Simulation summary

Formula & Theory & Maximum local magnetic moment [Bohr magnetons] & Saturation magnetization [T] & Energy advantage of parallel spin alignment over the best alternative arrangement [meV per magnetic atom] & measured \\
\hline
monoclinic V$_{2}$O$_{3}$ & r2SCAN+U & 1.46 & 0.00 & -28 & ordered moment 1.2 μB (for V, neutron diffraction) \\